DFT results

GaInSb2 [P3m1], (11-20) surface, 4.5 Å film
functional: GGA-PBE
ionization potential: 5.04 eV

β-InSe, 2D form, 3 layers
functional: PBEsol+D3(BJ)
ionization potential: 5.54 eV

Ga2AlPAs2 [Cm], (010) surface, 5.9 Å film
functional: PBEsol+D3(BJ)
ionization potential: 5.32 eV

PbCdTe₂ [R3m], 2D form, 2 layers
functional: PBE+D3(BJ)
remark: doubtful
ionization potential: 5.46 eV

TiSiO₄ [Cmmm], (010) surface plane, 12.7 Å film
functional: GGA-PBE
ionization potential: 7.65 eV

zincite (ZnO), (10-10) surface plane, 14.2 Å film
functional: HSE06@PBE
ionization potential: 7.36 eV
lab value: ionisation energy = 7.82 eV ((10-10) face)

Mg3P2 [Pn-3m], (111) surface, 10.4 Å film
functional: GGA-PBEsol
ionization potential: 4.36 eV

SnPtS₂Se₂ [C2/m], 2D form, 1 layer
functional: HSE06@PBE
ionization potential: 5.94 eV

ordered Ga₀.₈Al₀.₂P [Imm2], (010) surface plane, 9.7 Å film
functional: LDA
ionization potential: 5.59 eV

diamond cubic Si [Fd-3m], (110) surface, 7.7 Å film, hydrogen-capped
functional: LDA
ionization potential: 4.88 eV

NaScZn₄N₄ [P2/m], (100) surface plane, 17.3 Å film
functional: GGA-PBEsol
ionization potential: 3.80 eV

MoSeTe [P-3m1], 2D form, 4 layers
functional: r²SCAN
ionization potential: 5.11 eV

CdI2-type NiO₂, 2D form, 2 layers
functional: LDA
ionization potential: 8.39 eV

ordered Ga₀.₂Al₀.₈Sb [Imm2], (100) surface plane, 8.7 Å film
functional: PBE+D3
ionization potential: 4.79 eV

ordered In₀.₅Ga₀.₅N, (11-20) slab, about 8 Å thick (on the ordered crystal's own axes), with Bi for the outermost In
functional: GGA-PBEsol
ionization potential: 4.71 eV

BeZnO2 [I-42d], (110) surface, 6.1 Å film
functional: GGA-PBE
ionization potential: 6.21 eV

β-GaN, (110) surface plane, 9.6 Å film
functional: BLYP
ionization potential: 5.48 eV
lab value: GaN (P63mc): ionisation energy = 7.5 eV (p-type; sum of electron affinity and band gap)

WSSe [R3m], 2D form, 2 layers
functional: LDA
remark: doubtful
ionization potential: 4.54 eV

Ga₂AlN₃ [Imm2], (010) surface plane, 4.7 Å film
functional: HSE06@PBE
ionization potential: 6.24 eV

BiSbSe₃ [R3m], 2D form, 3 layers
functional: HSE
remark: doubtful
ionization potential: 5.68 eV

ordered Mo₀.₅W₀.₅S₂ [C2/m], 2D form, 1 layer
functional: LDA
ionization potential: 6.05 eV

NaGeNO [Pca2₁], (100) surface plane, 8.4 Å film
functional: GGA-PBE
ionization potential: 5.50 eV

Mg₅ZnO₆ [C2/m], (100) surface plane, 12.7 Å film
functional: GGA-PBEsol
ionization potential: 5.06 eV

NaCl-type MgSe, (001) surface plane, 16.3 Å film
functional: revPBE
ionization potential: 5.24 eV